the gas-phase ion-pair formation e⁻ + MoOF2 → MoF2⁺ + O⁻ + e⁻; r2SCAN-D4//ωB97X-D3(BJ) (remark: not checked against measurements); thermochemical threshold energy at 0 K: 14.28 eV
ordered Hf<sub>0.5</sub>Zr<sub>0.5</sub>O<sub>2</sub> (space group Pc), nitrogen interstitial defect, polar orthorhombic phase, Hf and Zr in alternate (001) planes, charge 0, spin 1/2, about C1 symmetry, nucleus: O with 2 Zr at 2.01 to 2.22 Å and 1 Hf at 2.14 Å, 2.53 Å from the atom with the most spin; r2SCAN on HSE06 geometries (remark: in a test radical the isotropic part was over 25% off the all-electron value); isotropic ¹⁷O hyperfine coupling a: -11.4 MHz; axial ¹⁷O hyperfine coupling b (A∥ = a + 2b): -5.40 MHz
fourth transition state in the aqueous cleavage of the Si-N bond of Si(NHSiH3)2(NH2)-NHSiH3 (a cluster model of silicon nitride) by acid hydrolysis with H3O⁺, 3 further explicit waters, etchant at 1 mol/L, associative path; at this point: Si-N breaks; ωB97M-V/SMD//B3LYP-D4; Si-N Wiberg bond order (bond to the leaving group): 0.16; intrinsic atomic orbital charge on the central Si: 1.79 e; intrinsic atomic orbital charge on the leaving N: -0.99 e
bond scission of adsorbed CH<sub>2</sub>C(CH)CH<sub>2</sub> that gives CH<sub>2</sub>CCH<sub>2</sub>* and CH* on Si-terminated WSi<sub>2</sub>(112) with the tetragonal crystal structure; RPBE//rev-vdW-DF2 (remark: not checked against measurements; the surface itself rearranges); reaction energy (each species adsorbed separately): 0.06 eV
zinc(II) oxide (space group P6<sub>3</sub>mc), intrinsic I<sub>2</sub> fault on the (0001) plane, n-type, carrier concentration 10×10²⁰ cm⁻³; HSE06 on r2SCAN geometries (remark: not checked against measurements; the cell has little or no gap); fault energy: 71.0 mJ/m²
nickel monoaluminide(201) surface (space group Pm-3m), off-axis (100) (Al termination), non-reconstructed, step termination of lowest PBEsol energy at midpoint μ, min. coordination 8 at Al, aluminum deficiency of 0.5 atoms/period after accounting for bulk and terraces; RPBE on rescaled PBEsol geometries (remark: not checked against measurements); work function: 4.23 eV [experiment: NiAl (CsCl structure (B2), Pm-3m): work function 4.81 eV ((110) face, photoemission low-energy cutoff)]
monoclinic (P21/c) Hf<sub>0.5</sub>Zr<sub>0.5</sub>O<sub>2</sub> where La and Al occupy 6.25% and 6.25% of the cation sites and compensating vacancies occupy 3.12% of the O sites, zero external stress, random alloy modelled by one Hf<sub>14</sub>Zr<sub>14</sub>La<sub>2</sub>Al<sub>2</sub>O<sub>62</sub> SQS; r2SCAN+rVV10 (remark: not checked against measurements); mean optical permittivity: 4.61
dissociative (e,2e) reaction of gas-phase VO<sub>2</sub>Br leading to neutral VO<sub>2</sub> and the Br⁺ ion; r2SCAN-D4//ωB97X-D3(BJ) (remark: not checked against measurements); thermochemical threshold energy at 0 K: 15.68 eV